Crystal & Space group & observed & Method & Remark & Result \\
\hline
Tl4TiSiO10 & P21/m & - & HSEsol & - & calculated Eg^dir 1.69 eV; calculated E_gap with SO coupling 1.70 eV; volumetric mass density 9.27 g/cm^3; E_hull (compound itself excluded from the hull) 57 meV atom⁻¹ \\
monoclinic Ca2Pb3O8 & C2/m & - & HSE06 & - & calculated Eg^dir 2.64 eV \\
orthorhombic LiMgOF & Pnma & - & HSE06 & - & calculated Eg^dir 5.87 eV \\
SnS2 & Ibam & SnS2 (CdI2 type, P-3m1): smallest direct gap = 2.88 eV (single crystal, forbidden direct transitions, optical absorption) & HSE06 & - & calculated Eg^dir 3.03 eV \\
monoclinic AlWO5 & C2/c & - & r2SCAN+U & - & calculated Eg^dir 1.82 eV \\
trigonal La4Mg3W3O18 & P-3 & - & HSE06 & - & calculated Eg^dir 4.08 eV; volumetric mass density 6.74 g/cm^3 \\
monoclinic Cu2ZnSiSe2S2 & C2 & - & HSE06 & - & calculated Eg^dir 2.06 eV \\
Ge17Se2 & P21/m & - & HSE06 & - & calculated Eg^dir 0.82 eV \\
monoclinic Zr(TeO3)2 & P21/c & - & HSE06 & - & calculated Eg^dir 4.81 eV \\
half-Heusler ZrNiSn & F-43m & smallest direct gap = 1.0 eV (half-Heusler, single crystal, optical reflectivity with Kramers-Kronig analysis), band gap = 0.5 eV (half-Heusler, single crystal, angle-resolved photoemission spectroscopy) & HSE06 & - & calculated Eg^dir 1.23 eV; calculated E_gap with SO coupling 0.59 eV \\
triclinic SnSiO2F4 & P-1 & - & HSE06 & - & calculated Eg^dir 5.51 eV; calculated E_gap with SO coupling 5.44 eV \\
VS & Pmmn & - & HSE06 & - & calculated Eg^dir 2.42 eV \\
orthorhombic Cs3AuI2 & Amm2 & - & HSE06 & - & calculated Eg^dir 3.22 eV \\
orthorhombic Sr2LaAlO5 & Ima2 & - & HSE06 & - & calculated Eg^dir 5.52 eV \\
FeSbO4 & P2/c & FeSbO4 (rutile, P42/mnm): density = 6 g/cm³ (powder) & HSE06 & - & calculated Eg^dir 3.82 eV; volumetric mass density 5.44 g/cm^3; E_hull (compound itself excluded from the hull) 44 meV atom⁻¹ \\
monoclinic In3AsTe3 & Cm & - & HSE06 & - & calculated Eg^dir 0.45 eV \\
tetragonal InP & P42/mnm & InP (F-43m): band gap = 1.35 eV (300 K) & PBEsol & - & calculated Eg^dir 0.71 eV \\
orthorhombic PbBr2 & Pca21 & PbBr2 (Pnma): band gap = 4.1 eV (8 K, two-photon excitation spectroscopy), optical gap = 3.93 eV (8 K, two-photon excitation spectroscopy); PbBr2 (orthorhombic, Pnma): density = 6.69 g/cm³ (298 K) & HSE06+D3 & - & calculated Eg^dir 3.61 eV; calculated E_gap with SO coupling 2.67 eV; volumetric mass density 6.35 g/cm^3; E_hull (compound itself excluded from the hull) 17 meV atom⁻¹ \\
cubic RbAgGeF6 & F-43m & - & HSE06 & - & calculated Eg^dir 4.76 eV; calculated E_gap with SO coupling 4.68 eV; volumetric mass density 3.98 g/cm^3; E_hull (compound itself excluded from the hull) 20 meV atom⁻¹ \\
monoclinic ZnScGaO4 & P2/m & - & HSE06 & - & calculated Eg^dir 4.34 eV; calculated E_gap with SO coupling 4.26 eV \\
palmierite-type Ba3Nb2O8 & - & - & HSE06 & - & calculated Eg^dir 6.22 eV; calculated E_gap with SO coupling 6.14 eV \\
hexagonal BaMgGeO4 & P63 & - & HSE06 & - & calculated Eg^dir 5.46 eV \\
KAlOS & Cmce & - & HSE06 & - & calculated Eg^dir 4.49 eV \\
monoclinic La2CoMnO6 & P21/c & - & HSE06 & - & calculated Eg^dir 3.30 eV; volumetric mass density 6.89 g/cm^3; E_hull (compound itself excluded from the hull) -32 meV atom⁻¹ \\
trigonal RbK2PrV2O8 & P-3m1 & - & HSE06 & 4f levels left out & calculated Eg^dir 5.06 eV; calculated E_gap with SO coupling 4.96 eV \\
Ag2CuPSe4 & I-4 & - & HSE06 & - & calculated Eg^dir 1.29 eV; calculated E_gap with SO coupling 1.22 eV \\
monoclinic La7O7(O2)4 & Cm & - & r2SCAN & - & calculated Eg^dir 0.34 eV \\
orthorhombic V2SiO4 & Pnma & - & HSE06 & - & calculated Eg^dir 3.13 eV \\
orthorhombic C3F4 & Pbcn & - & HSE06 & - & calculated Eg^dir 6.75 eV \\
o-Zr3N4 & - & Zr3N4 (cubic Th3P4 type, I-43d): band gap = 1.6 eV (direct; spectroscopy combined with theory, soft X-ray spectroscopy) & HSE06 & - & calculated Eg^dir 1.98 eV \\
NaBiNiWO6 & R3 & - & HSE06 & - & calculated Eg^dir 3.77 eV; volumetric mass density 7.95 g/cm^3 \\
monoclinic Zn2GaSbN4 & Pc & - & HSE06 & - & calculated Eg^dir 2.03 eV \\